Simulation summary

Pb2SnSe2Te (I4mm), -1.5% uniaxial strain along [100] by PBE0@PBE → calculated E_g (direct) 0.565 eV
Li₆S₂HI (C2, #5) by PBEsol → harmonic mean of the directional hole effective masses 1.126 m_e
AlGa₂P₃ (Imm2, #44), fixed Ga₂AlAs₃ cell by revTPSS → calculated energy band gap 1.25 eV
CuNi₂Co₂ (R3m, #160) by PBEsol (remark: doubtful: it includes the strain energy of another functional's geometry) → E_f 0.05 eV per atom
K2VNbO6 (Fm-3m) by LDA (remark: doubtful) → harmonic mean of the directional hole effective masses 1.383 m_e
silicon dioxide (P6₂22, #180), +1% strain applied along the [11̄00] axis by BKS (force field) → V/N 13.9 Å^3/atom; vs experiment: unstrained SiO2 (P6222): volume 13.23 Å³/atom (diffraction)
NbVO₄ (Cmmm, #65), ε_biax = +3% in the (001) plane by PBEsol → calculated energy band gap 0.00 eV
ordered Ga₀.₇₅Al₀.₂₅P (R3m, #160) by MACE-MPA-0+D3(BJ) (machine-learned potential) → E_f -0.45 eV per atom
ZrTiO4 (Cm), +2.4% biaxial strain in the (010) plane, other dimensions held by AM05 → calculated E_g (direct) 2.937 eV; vs experiment: unstrained ZrTiO4 (alloy, Pbcn): band gap 3.65 eV (diffuse reflectance at room temperature)
Sc2InGaO6 (R3), -1.5% biaxial strain in the (10-10) plane by MACE-MPA-0 (machine-learned potential) → V/N 11.6 Å^3/atom
InZr₄Hf₃ (Pmm2, #25) by PBE → DOS within ~0.2 eV of E_F 0.902 states/eV per atom
AlTi₃HfN₃ (P6̄m2, #187), -2% strain applied along the [112̄0] axis by PET-OMat-S (machine-learned potential) → strain energy 4.647 meV atom⁻¹, uniaxial stress (tension positive) -6.290 GPa